DFT results

Q: What does HSE06 hybrid DFT give for tetragonal yttrium disilicide?
A: The volume is 19.1 Å³/atom.
Experiment gives YSi2 (P6/mmm) a volume of 17.71 Å³/atom (diffraction).

Q: What does r2SCAN meta-GGA give for YbPt (Pm$\bar{3}$m) (-1.2% biaxial strain in the (111) plane) (remark: doubtful)?
A: The volume is 20.1 Å³/atom.
In the lab, unstrained YbPt (Pnma) shows a volume of 20.63 Å³/atom (diffraction).

Task: estimate the SevenNet-l3i5 (machine-learned potential) result for Al2W3Ni (C2) (at 8 GPa).
Answer: volume 14.7 Å³/atom

Task: estimate the r2SCAN meta-GGA result for NaLiSc$_2$S$_4$ (P3m1) (-3% biaxial strain in the (0001) plane).
Answer: volume 18.4 Å³/atom